DFT results

Crystal, Symmetry, Case, Method, Result, experiment
K2HfAs6O12, P21/c, -, r2SCAN, bulk modulus 8 GPa; shear modulus 5 GPa; modulus of elasticity in tension 12 GPa, -
ZnHf(BO3)2, P312, spin-restricted, r2SCAN+rVV10, calculated Eg 4.78 eV, -
AcAgO2, P63/mmc, gap: G0W0, the Bethe-Salpeter equation (on r2SCAN's bands), lowest singlet exciton binding energy from the Bethe–Salpeter equation 0.587 eV; energy offset ΔE of the lowest optically bright exciton from the lowest singlet state 360 meV; E(first non-dark singlet) − E(S1) 360 meV, -
Ca2IrSiI, R3m, "wavelength: 633, thickness: 10", r2SCAN, minimum plasma energy over polarizations 0.44 eV; spectral width of the transparent region above the lowest plasmon frequency 0.00 eV; R(633 nm) 53 %; LSPR quality factor −ε′/ε″ (λ = 633 nm) 0.36; CIE L* 69; a* 20, -
BaCa3Zr4O12, R-3, -, r2SCAN, mass density 5.02 g/cm3; cohesive energy 6.83 eV atom⁻¹, -
In2Se2S, I41md, -, r2SCAN, magnetic moment per atom 0.00 μB per atom, -
CuReO3F2, P21/m, -, r2SCAN, mass density 6.14 g/cm3; energy relative to competing phases 35 meV atom⁻¹; cohesive energy 4.86 eV atom⁻¹, -
Li2TiO3, Cmc21, -, "r2SCAN, for one domain at 0 K", magnitude of d33 along [001] 15.5 pC/N, -
CsZnAlS3, Amm2, -, PBEsol, formation energy per atom -1.12 eV atom⁻¹, -
BaCd2, Imma, -, anisotropic Eliashberg theory in r2SCAN, Tc within anisotropic Migdal-Eliashberg theory at the r2SCAN level 0.6 K, -
RhIrO4, P21/c, -, r2SCAN, formation energy per atom -0.97 eV atom⁻¹, -
Ruddlesden–Popper KLaTiO4, -, -, "a calculation of effective masses (r2SCAN on HSE06's structure, without spin-orbit coupling)", average hole effective mass 8.17 m₀; electron density-of-states effective mass 2.37 m₀; electron effective mass in the lightest direction 0.60 m₀; energy separation to the next conduction band at the CBM 0.00 eV; hole density-of-states effective mass 16.29 m₀; minimum eigenvalue of the hole effective-mass tensor 5.96 m₀, -
Na3InSiS4, P21, -, "r2SCAN with independent particles and HSE06's gap, at long wavelengths", long-wavelength birefringence in the independent-particle approximation 0.082; long-wavelength refractive index (IPA) 2.12, -
Ra2ZnN2, I4/mmm, -, "HSE06 with spin-orbit coupling where it matters, averaged at 300 K", average hole effective mass (HSE06) 0.81 m₀, -
BaBiO2Cl, Cmcm, -, DD-r2SCANH with spin-orbit coupling, calculated Eg 5.11 eV, "band gap 3.71 eV (powder, UV-vis diffuse reflectance)"
shandite-type Ni3Sn2S2, R-3m, -, PBEsol, room-temperature resistivity 41.8 μΩ cm, "resistivity 40 μΩ cm (polycrystal, 98% dense, 300 K, Linseis LSR3-800)"